Simulation summary

compound, space group, case, expt., functional, cell volume per atom [A^3/atom]
hcp Cd, "P63/mmc, no. 194", +1.5% equibiaxial strain in (10-10), unstrained Cd (P63/mmc): volume = 21.59 Å³/atom (diffraction), PBE, 22.5